First-principles data

According to revPBE, tetragonal Co2 Ni1 Ru1 (P4/mmm) has a magnetic moment per atom of 0.95 μ_B/atom.

At the PET-MAD-S 1.6+D3(BJ) (machine-learned potential) level, trigonal Al1 Ga1 P2 (P3m1) shows an atomic volume of 20.1 Å3/atom.

At the CHGNet 0.3.0 (machine-learned potential) level, hexagonal FeB2 (iron diboride) (P6/mmm) (+2.4% strain applied along the [0001] axis) shows an energy relative to the unstrained structure of 1.043 meV/atom and a uniaxial stress (tension positive) of 1.462 GPa.

According to GFN1-xTB (tight binding), rhombohedral Al4 As5 Ga1 (R3m) (-1.2% strain applied along the [0001] axis) has an energy relative to the unstrained structure of 0.937 meV/atom and a uniaxial stress (tension positive) of -1.141 GPa.

At the SevenNet-0 (machine-learned potential) level, monoclinic Ga1 In2 P3 (Cc) (remark: without LO-TO splitting) shows an ω_max(Γ) of 339 cm-1.

At the r2SCAN+rVV10 level, MnP-type iron monophosphide shows a maximum site-projected spin moment of 1.216 Bohr magnetons. Experiment gives it an ordered moment of 0.46 μB (MnP-type orthorhombic, helimagnetic, for Fe, neutron diffraction).

At the SCAN level, cubic Ag1 Mn1 Pb1 Pt1 (P-43m) (remark: doubtful: it includes the strain energy of another functional's geometry) shows a total energy with respect to the F-43m-ordered phase of 20.97 meV/atom.

According to GGA-PBE, Co7Pd3 (P3m1) (+0.5% uniaxial strain along [1-100]) has an atomic volume of 12.4 Å3/atom.

According to WC, VNbCN (R3m) (-0.8% biaxial strain in the (0001) plane) has a calculated electronic band gap of 0.00 eV.

According to GGA-PBEsol, hexagonal AlB2 (aluminum diboride) (P6/mmm) has a DOS near E_F (about ±0.2 eV) of 0.124 states/eV per atom.

At the DFT-LDA level, SnGeTe2 (Pmn21) (remark: doubtful) shows a DOS near E_F (about ±0.2 eV) of 0.040 states/eV per atom.

According to DFT-LDA, Ge4S2SeTe (Pm) (+1% biaxial strain in the (001) plane) has an energy relative to the unstrained structure of 1.184 meV/atom and an average in-plane stress (tensile positive) of 1.035 GPa.

At the DFT-LDA level, ordered inverse spinel magnesium orthotitanate (-4.5% equibiaxial strain in (001)) shows a calculated electronic band gap of 3.38 eV.

At the GGA-PBE level, trigonal Al1 As4 Ga1 In2 (P3m1) (at 3 GPa) shows a calculated lowest direct bandgap of 0.214 eV.

According to PBE+D3(BJ), monoclinic Ga2 Na2 S3 Se1 (Pm) (remark: doubtful: it includes the strain energy of another functional's geometry) has a formation enthalpy of -0.63 eV per atom.

According to HSE, a two-dimensional structure of Br4 Hg1 Zn1 (using the HgZnCl4 cell parameters) has an E_vac − E_CBM of 4.36 eV.